Compound & Symmetry & System & Functional & Remark & Result & experimental value \\
\hline
rhombohedral lithium azide & R$\bar{3}$m, No. 166 & - & MACE-MPA-0 (machine-learned potential) & - & frequency of the lowest Γ-point optical mode (negative values denote imaginary frequencies) 142.8 cm^-1 & - \\
Ba2UMgS6 & Fm-3m & - & PBEsol & - & direction-averaged hole mass m$_h$ (harmonic mean) 0.626 m_e; Hill shear modulus 28.50 GPa; E$_{Hill}$ 73.97 GPa; stiffness matrix element C11 116.0 GPa; stiffness matrix element C12 33.52 GPa & - \\
Ni3Au & I4/mmm & - & r2SCAN & doubtful & enthalpy of formation 0.11 eV atom⁻¹ & - \\
tetragonal Sr$_2$Ni$_4$CuSb$_3$ & P$\bar{4}$m2, No. 115 & - & PBEsol+DMFT & - & calculated E$_{gap}$ 0.00 eV & - \\
cubic palladium diphosphide & Pa$\bar{3}$, No. 205 & - & PBEsol & - & Hill shear modulus 94.03 GPa; E$_{Hill}$ 236.2 GPa; stiffness matrix element C11 345.6 GPa; stiffness matrix element C12 68.89 GPa; stiffness matrix element C44 72.28 GPa & - \\
monoclinic SnReTe$_4$ & P2/m, No. 10 & - & r²SCAN+rVV10 & - & mean Te-site bond distance (CN = 3) 2.847 Å & - \\
monoclinic Ru$_2$CuAl$_6$ & C2/m, No. 12 & - & r2SCAN & - & shortest Ru nearest-neighbour distance 2.575 Å; longest Ru bond length in the first coordination shell 3.187 Å & - \\
rhombohedral PtPdSb$_4$ & R$\bar{3}$m, No. 166 & - & r2SCAN & - & mass density 9.137 g/cc; mean nearest-neighbour distance 2.853 Å & - \\
ZnS & P42/mnm & - & PBEsol & - & stiffness matrix element C13 55.82 GPa; stiffness matrix element C33 138.4 GPa; stiffness matrix element C44 26.34 GPa; Hill shear modulus 22.82 GPa; E$_{Hill}$ 61.96 GPa & ZnS (F-43m): shear modulus = 30.9 GPa (isotropic average of measured elastic constants), Young's modulus = 74.5 GPa (Cleartran) \\
trigonal GaAl$_5$P$_5$As & P3m1, No. 156 & (0001) biaxial strain, ε$_∥$ = -3.6%, ε$_⊥$ = 0 & MS2 & - & m$_e$* 0.32 m_e & - \\
SrSc2S3O & Cmc21 & +2.25% biaxial strain in the (001) plane & vdW-DF2 & - & mean atomic volume 21.3 Å^3/atom & - \\
orthorhombic CaIrPb$_2$ & Cmcm, No. 63 & -2% (001) biaxial strain & HSEsol & - & calculated E$_{gap}$ 0.00 eV & - \\
tetragonal Ag$_2$InO$_4$ & I4$_1$/a, No. 88 & - & MACE-MPA-0 (machine-learned potential) & - & mean atomic volume 12.4 Å^3/atom & - \\
trigonal Ba$_2$CaTe$_3$ & P$\bar{3}$m1, No. 164 & - & vdW-DF-cx & - & direction-averaged hole mass m$_h$ (harmonic mean) 0.364 m_e; Hill shear modulus 19.85 GPa; E$_{Hill}$ 49.74 GPa; stiffness matrix element C11 57.04 GPa; stiffness matrix element C12 16.58 GPa & - \\
Ni2SiO4 & Fd-3m & +3% biaxial strain in the (001) plane, other dimensions held & r2SCAN & - & direction-averaged hole mass m$_h$ (harmonic mean) 1.341 m_e; highest spin moment of any atom 1.674 μ_B; strain-induced change in total energy 24.41 meV per atom; mean biaxial stress (tension positive) 13.35 GPa & unstrained Ni2SiO4 (Pnma): ordered moment = 2.03 μB (for Ni, 2 K, neutron powder diffraction) \\
rhombohedral AlGaN$_2$ & R$\bar{3}$m, No. 166 & - & SevenNet-0 (machine-learned potential) & - & mean atomic volume 8.9 Å^3/atom & - \\
Li3TaSe4 & I-42m & - & LDA & without LO-TO splitting & ω$_{max}$(Γ) 342 cm^-1 & - \\
monoclinic Ru$_4$Co$_4$Si$_3$Ge & Pm, No. 6 & - & PET-OMat-S (machine-learned potential) & - & enthalpy of formation -0.31 eV atom⁻¹ & - \\
orthorhombic TaPt & Pmma, No. 51 & - & r2SCAN & - & enthalpy of formation -0.66 eV atom⁻¹ & - \\
monoclinic Pb$_7$Si$_2$C$_3$ & Cm, No. 8 & - & r2SCAN & - & mean atomic volume 26.0 Å^3/atom & - \\
triclinic CuAgBi$_2$O$_4$ & P1, No. 1 & - & MACE-MPA-0 (machine-learned potential) & - & mean atomic volume 19.8 Å^3/atom & - \\
tetragonal Ta$_2$Rh$_2$In & I4/mmm, No. 139 & - & r2SCAN & - & D(E) averaged from about 0.2 eV below to about 0.2 eV above E$_F$ 0.682 states/eV per atom & - \\
rhombohedral LuSbO$_3$ & R3m, No. 160 & - & TASK & - & m$_e$* 0.75 m_e & - \\
CsCl-type TiAu & - & at a pressure of 5 GPa & HSEsol & - & D(E) averaged from about 0.2 eV below to about 0.2 eV above E$_F$ 0.500 states/eV per atom; degree of spin polarisation around E$_F$ 16.08 %; highest spin moment of any atom 0.977 μ_B & TiAu (Pmma): ordered moment = 0.15 μB (for Ti, at 2 K, by neutron diffraction, on a polycrystal) \\
monoclinic MgCu$_2$SiSSe$_3$ & Cm, No. 8 & Cm chemical order, 50% hetero-pairs & r²SCAN+D4 & - & calculated E$_{gap}$ 1.19 eV & - \\
Cu8RhCoPt4 & P2/m & - & r2SCAN & doubtful: it includes the strain energy of another functional's geometry & enthalpy of formation -0.07 eV atom⁻¹ & - \\
rhombohedral CaSn$_2$ & R$\bar{3}$m, No. 166 & - & PBEsol & - & D(E) averaged from about 0.2 eV below to about 0.2 eV above E$_F$ 0.216 states/eV per atom; average band velocity magnitude at E$_F$ 4.774 10⁵ m/s & - \\
monoclinic CrWCo$_{10}$ & Cm, No. 8 & - & r2SCAN & doubtful & calculated E$_{gap}$ 0.00 eV & - \\
Fe2B & I4/mcm & +1.2% biaxial strain in the (001) plane & r²SCAN+rVV10 & doubtful & mean atomic volume 9.2 Å^3/atom & unstrained Fe2B (I4/mcm): volume = 9.24 Å³/atom (diffraction) \\
monoclinic SrLi$_2$Y$_3$S$_6$ & C2/m, No. 12 & - & r²SCAN+SOC & - & D(E) averaged from about 0.4 eV below to about 0.4 eV above E$_F$ 0.235 states/eV per atom & - \\
orthorhombic Mn$_2$Zn$_3$Al$_3$ & Pmmm, No. 47 & - & PBEsol & - & mean atomic volume 13.4 Å^3/atom & - \\
monoclinic C$_4$H$_4$N$_8$O$_2$ & P2$_1$/c, No. 14 & -2.4% uniaxial strain parallel to [001] & r2SCAN & - & m$_e$* 4.70 m_e & - \\